DFT results

IrPt7 [Cmmm], -1.5% biaxial strain in the (001) plane by WC -> electronic density of states near the Fermi level (within about 0.2 eV) 1.605 states/eV per atom
AlScY$_2$O$_6$ [P$\bar{6}$m2] by SevenNet-l3i5 (machine-learned potential) -> C$_{44}$ 94.49 GPa, ν$_H$ 0.311, polycrystalline longitudinal sound velocity 7.590 km/s, polycrystalline transverse sound velocity 3.978 km/s, elastic Debye temperature θ$_D$ 563.4 K
Mg$_2$AsCl [R3m] by PET-OMAD-S+D3(BJ) (machine-learned potential) (remark: doubtful: it relaxed to a cell whose proportions differ from the given one's by over 8%) -> bulk modulus B$_0$ 32 GPa
W2Se3Te [P3m1], -3% uniaxial strain along [11-20], other dimensions held by optB88-vdW (remark: doubtful) -> average electron effective mass 0.51 mₑ
Sn$_3$TiS$_8$ [Pm] by r²SCAN -> calculated min. direct gap 0.738 eV
PdPtGeSi [P2$_1$/m], -0.5% biaxial strain in the (001) plane by PET-OMat-S (machine-learned potential) -> volume per atom 16.0 Å³/atom
GaIn$_6$Sb$_7$ [R3m] by revPBE (remark: doubtful: it includes the strain energy of another functional's geometry) -> formation energy -0.15 eV atom⁻¹
BiTiBaNaO6 [#216] by r²SCAN+D3(BJ)-ATM -> calculated energy gap 1.28 eV
ordered GaAs$_{0.75}$P$_{0.25}$ [Cm], -3% biaxial strain in the (001) plane by r²SCAN+D3(BJ) -> calculated min. direct gap 1.154 eV [experimental value: GaAs0.75P0.25 (alloy, F-43m): band gap 1.72 eV (film, photoluminescence)]
2H-Si$_{0.5}$Ge$_{0.5}$ by PET-OMat-S (machine-learned potential) -> G$_H$ 51.93 GPa, VRH Young's modulus 125.4 GPa, E − E(R3) 4.90 meV per atom
Cs$_3$IBr$_2$ [P$\bar{6}$m2] by HSE03 -> calculated min. direct gap 4.469 eV
Ni$_2$V$_4$C [Fd$\bar{3}$m] by PBE -> maximum spin magnetic moment on a single atom 0.000 μB
Al$_3$ScO$_6$ [Cm] by r²SCAN -> cell length a 12.17 angstrom, unit-cell parameter b 3.017 angstrom, unit-cell edge length c 5.755 angstrom, theoretical density 3.580 g/cc, mean NN distance 1.808 angstrom, angle β between the conventional lattice vectors a and c 103.0 degrees
ordered Ta$_{0.5}$Nb$_{0.5}$N [P$\bar{6}$] by MACE-MPA-0 (machine-learned potential) -> C$_{44}$ 94.44 GPa, ν$_H$ 0.376, polycrystalline longitudinal sound velocity 6.603 km/s, polycrystalline transverse sound velocity 2.942 km/s, elastic Debye temperature θ$_D$ 439.7 K
FeSeO$_3$F [P2$_1$/c] by PBE+U -> formation energy -1.71 eV atom⁻¹
Hf2Zr3NbN6 [P3m1] by PET-OMAD-S (machine-learned potential) -> C$_{44}$ 134.5 GPa, ν$_H$ 0.254, polycrystalline longitudinal sound velocity 6.668 km/s, polycrystalline transverse sound velocity 3.829 km/s, elastic Debye temperature θ$_D$ 563.2 K
InTe [P63/mmc], +1.5% uniaxial strain along [11-20] by PET-OMAD-S+D3(BJ) (machine-learned potential) -> E$_{strain}$ 0.894 meV per atom, stress along the uniaxial loading direction (positive for tension) 0.579 GPa
Mn$_2$PCl [P3m1] by PBE (remark: not the ground state) -> electronic density of states near the Fermi level (within about 0.2 eV) 0.723 states/eV per atom, mean Fermi speed 1.576 10⁵ m/s, near-E$_F$ spin polarization -61.16 %, maximum spin magnetic moment on a single atom 3.433 μB
germanium monosulfide, nanosheet, -1.2% biaxial strain in its plane by PBE0@PBE -> calculated energy gap 3.04 eV
Mn$_2$PtFe [F$\bar{4}$3m] by SevenNet-0 (machine-learned potential) -> G$_H$ 26.13 GPa, VRH Young's modulus 73.92 GPa, C$_{11}$ 158.0 GPa, C$_{12}$ 136.9 GPa, C$_{44}$ 47.15 GPa, ν$_H$ 0.414
TiBa$_3$O$_5$ [I4/mcm], at 16 GPa by PBE (remark: doubtful) -> directionally averaged hole effective mass (harmonic mean) 1.119 mₑ
rutile iridium dioxide, +2% uniaxial strain along [001], other dimensions held by LDA -> electronic density of states near the Fermi level (within about 0.2 eV) 0.460 states/eV per atom, E$_{strain}$ 9.444 meV per atom, stress along the uniaxial loading direction (positive for tension) 14.29 GPa
Pb2TiSnO6 [Pmm2] by PBEsol -> cell length a 3.998 angstrom, unit-cell parameter b 7.928 angstrom, unit-cell edge length c 4.151 angstrom, theoretical density 8.545 g/cc, mean NN distance 2.047 angstrom, minimum distance from O to its nearest neighbors 1.768 angstrom
InAsAl$_2$P$_4$ [P3m1] by GFN1-xTB (tight binding) -> bulk modulus B$_0$ 67 GPa